fluorite-type magnesium difluoride (Fm$\bar{3}$m); DFT (PBEsol); atomic volume: 10 A^3/atom [experiment: MgF2 (P42/mnm): volume = 10.73 Å³/atom (diffraction)]
Pb2Si3Ge5 (I-4m2); PET-MAD-S 1.6 (machine-learned potential); ΔE$_f$: 0.2 eV per atom
Cd3HgSe3Te (P3m1); PET-OMAD-S (machine-learned potential); C$_{44}$: 11.63 GPa; ν$_H$: 0.369; polycrystalline longitudinal sound velocity: 3.232 km/s; shear sound speed (polycrystalline): 1.473 km/s; elastic Debye temperature θ$_D$: 159.5 K
WP (I41md); DFT-LDA (remark: doubtful: differences from other cells or methods may come from unequal k-meshes, smearings or other settings); G$_{Hill}$: 126.0 GPa; Hill-averaged Young's modulus: 326.9 GPa; C$_{11}$: 440.5 GPa; C$_{12}$: 211.8 GPa; C$_{13}$: 192.6 GPa; C$_{33}$: 356.8 GPa
cubic lead difluoride (Fm$\bar{3}$m), +3% equibiaxial strain in (111); DFT-LDA; strain-induced change in total energy: 9.085 meV atom⁻¹; average in-plane stress (tensile positive): 2.956 GPa
cubic Co$_4$ZrY (F$\bar{4}$3m), under 15 GPa; PET-OMat-S (machine-learned potential); atomic volume: 13 A^3/atom
CuAu-ordered In$_{0.5}$Ga$_{0.5}$P; HSE06@PBE; calculated direct band gap: 1.484 eV [experiment: In0.5Ga0.5P (alloy, F-43m): band gap = 1.9 eV (295 K)]
rhombohedral Al$_4$Rh (R$\bar{3}$m); DFT (PBE); atomic volume: 16 A^3/atom
GaBPSb (Pmm2); LDA (VWN); near-Fermi-level density of states (DOS, window half-width ≈ 0.2 eV): 0.381 states/eV per atom; mean Fermi velocity ⟨v$_F$⟩: 7.041 10⁵ m/s
trigonal Ge$_2$SbInS$_5$ (P3m1); r2SCAN+rVV10; atomic volume: 22 A^3/atom
Cs$_3$ZnCl$_5$ (No. 140); DFT (PBE); calculated bandgap energy: 4.2 eV
trigonal Ge$_7$Si$_5$ (P3m1); PET-OMat-S (machine-learned potential); G$_{Hill}$: 51.25 GPa; Hill-averaged Young's modulus: 123.3 GPa; C$_{11}$: 145.4 GPa; C$_{12}$: 35.71 GPa; C$_{13}$: 26.92 GPa; C$_{33}$: 153.1 GPa
monoclinic SnSiGe$_2$O$_8$ (C2/m), C2/m ordering, 67% unlike pairs; MACE-MPA-0 (machine-learned potential); atomic volume: 10 A^3/atom
gallium(II) telluride, two-dimensional structure; PBE+D3; m$_h$* (harmonic average over directions): 0.351 m_0
tetragonal In$_3$PAs$_2$ (I$\bar{4}$m2), +3% equibiaxial strain in (001); GFN1-xTB (tight binding); strain-induced change in total energy: 8.008 meV atom⁻¹; average in-plane stress (tensile positive): 1.545 GPa
monoclinic ZrHf$_2$SiO$_8$ (Cm), under 7.5 GPa; PET-OMat-S (machine-learned potential); atomic volume: 12 A^3/atom